Al6As5P (P31m), (10-10) surface, 6.0 Å film by HSE06 -> calculated band gap 1.68 eV
InGaAlAs<sub>3</sub>, slab cut parallel to the (100) plane, about 8 Å thick ({100} on the underlying tetragonal axes), with P for the outermost As by PBEsol -> mean distance to the nearest neighbour 2.416 Å, height between the outermost atoms 6.479 Å, distance from a replaced site to the nearest atom of the rest of the film 2.353 Å
strontium disulfide (SrS<sub>2</sub>) (I4/mcm, no. 140) by HSE06 -> calculated widest gap near the Fermi level 2.393 eV, calculated gap between filled and empty levels 2.393 eV; vs experimental value: SrS2 (C2/c): band gap 2.47 eV (nanostructure, diffuse reflectance)
B1 hafnium nitride by PET-OMat-S (machine-learned potential) -> longitudinal speed of sound in a polycrystal 5.628 km/s, transverse speed of sound in a polycrystal 3.138 km/s, elastic Debye temperature 458.8 K; vs experimental value: Debye temperature 291 K (NaCl type, 298 K, diffraction, X-ray Debye-Waller factors)
NaLiNb2O6 (R3), neutral Nb-on-Li antisite, 40-atom cell by PBE -> calculated widest gap near the Fermi level 2.836 eV, calculated gap between filled and empty levels 0.086 eV
Ir<sub>2</sub>SbAsS<sub>2</sub> (P2<sub>1</sub>, no. 4), Si-for-Sb substitution (Si<sub>Sb</sub>), 1 in 4 by PBEsol -> substitution energy 0.21 eV
orthorhombic barium orthosilicate, neutral O vacancy defect (Vac<sub>O</sub>) (site 1 of 3), 28-atom cell by PBEsol -> mean outward shift of the defect site's first shell of neighbours -0.147 Å, largest shift of a host atom 0.155 Å
rhombohedral molybdenum disulfide, In-for-Mo substitution (In<sub>Mo</sub>), 1 in 12 by r2SCAN+D3(BJ) -> lattice constant a 3.218 Å, lattice constant c 18.25 Å, mean distance from the doped site to its 6 nearest neighbours 2.578 Å, change in volume per atom 2.160 %